{"formula": "Pb16Ti15TcO48", "sg": "I4mm, #107", "xc": "r2SCAN", "cell volume per atom [A^3/atom]": 13.0}
{"formula": "ScHfTaO6", "sg": "P321", "xc": "r2SCAN", "cell volume per atom [A^3/atom]": 11.8}
{"formula": "W3Ru5B2", "sg": "P4/mbm, #127", "xc": "r2SCAN", "cell volume per atom [A^3/atom]": 12.8}
{"formula": "Pb2AuI7", "sg": "P-1, #2", "xc": "r2SCAN+rVV10", "cell volume per atom [A^3/atom]": 38.4}
{"formula": "Ag3Hg2In3Se8", "sg": "P-4, #81", "xc": "r2SCAN+rVV10", "cell volume per atom [A^3/atom]": 27.9}
{"formula": "SrZr2Rh3", "sg": "P4/mmm", "xc": "r2SCAN", "cell volume per atom [A^3/atom]": 19.7}
{"formula": "Pr2Pd2O7", "sg": "Fd-3m, #227", "xc": "r2SCAN", "cell volume per atom [A^3/atom]": 12.9}
{"formula": "Nb2N", "sg": "P-3m1", "xc": "r2SCAN", "cell volume per atom [A^3/atom]": 13.7}
{"formula": "TaMn3Pt12", "sg": "P4/mmm, #123", "xc": "r2SCAN", "cell volume per atom [A^3/atom]": 15.1}
{"formula": "Ti3SnN", "sg": "Cmcm, #63", "xc": "r2SCAN", "cell volume per atom [A^3/atom]": 14.9}
{"formula": "CoGe2", "sg": "Cmce", "xc": "r2SCAN", "cell volume per atom [A^3/atom]": 14.1}
{"formula": "Pb6SiO8", "sg": "F-43m, #216", "xc": "r2SCAN", "cell volume per atom [A^3/atom]": 20.1}
{"formula": "Y6C2N", "sg": "C2/m, #12", "xc": "r2SCAN", "cell volume per atom [A^3/atom]": 22.4}
{"formula": "BaGa", "sg": "R-3m, #166", "xc": "vdW-DF-cx", "cell volume per atom [A^3/atom]": 37.4}
{"formula": "CdAlSbS", "sg": "R3m, #160", "xc": "r2SCAN+rVV10", "cell volume per atom [A^3/atom]": 27.0}
{"formula": "RbSr2BiO5", "sg": "Immm", "xc": "r2SCAN", "cell volume per atom [A^3/atom]": 17.3}
{"formula": "BiSb2Te3", "sg": "P-3m1", "xc": "rev-vdW-DF2", "cell volume per atom [A^3/atom]": 33.1}
{"formula": "FeCd3Zn4Sn8Sb16", "sg": "I-4, #82", "xc": "r2SCAN+rVV10", "cell volume per atom [A^3/atom]": 32.2}
{"formula": "Rh2TaGa", "sg": "I4/mmm, #139", "xc": "r2SCAN", "cell volume per atom [A^3/atom]": 14.7}
{"formula": "Cu3NbSe2S2", "sg": "Cmm2, #35", "xc": "r2SCAN", "cell volume per atom [A^3/atom]": 21.6}
{"formula": "MoCoGe", "sg": "Pnma, #62", "xc": "r2SCAN", "cell volume per atom [A^3/atom]": 13.3}
{"formula": "Ba3ScBi3", "sg": "Cmce", "xc": "r2SCAN+rVV10", "cell volume per atom [A^3/atom]": 42.2}
{"formula": "Nb2Cu3Ga", "sg": "P6_3/mmc, #194", "xc": "r2SCAN", "cell volume per atom [A^3/atom]": 14.0}
{"formula": "MgBr2", "sg": "R-3m, #166", "xc": "r2SCAN+rVV10", "cell volume per atom [A^3/atom]": 26.6}
{"formula": "Y16SnRu15O48", "sg": "P-1", "xc": "r2SCAN", "cell volume per atom [A^3/atom]": 11.5}
{"formula": "Ti4SnO10", "sg": "P42/mnm", "xc": "r2SCAN+rVV10", "cell volume per atom [A^3/atom]": 10.7}
{"formula": "La2SbO2", "sg": "I4/mmm, #139", "xc": "r2SCAN", "cell volume per atom [A^3/atom]": 23.1}
{"formula": "CsAg2BiS3", "sg": "P2_1/c, #14", "xc": "r2SCAN", "cell volume per atom [A^3/atom]": 27.1, "experiment": "volume = 26.34 Å³/atom (diffraction)"}
{"formula": "LaMgSi", "sg": "I4/mmm, #139", "xc": "r2SCAN+rVV10", "cell volume per atom [A^3/atom]": 24.7}
{"formula": "PtBiSb", "sg": "P2_13, #198", "xc": "r2SCAN+rVV10", "cell volume per atom [A^3/atom]": 24.0}
{"formula": "Ga2SbAs", "sg": "I-42d", "xc": "r2SCAN+rVV10", "cell volume per atom [A^3/atom]": 25.3}
{"formula": "NaWO2(AsO4)", "sg": "Pna2_1, #33", "xc": "r2SCAN", "cell volume per atom [A^3/atom]": 12.4}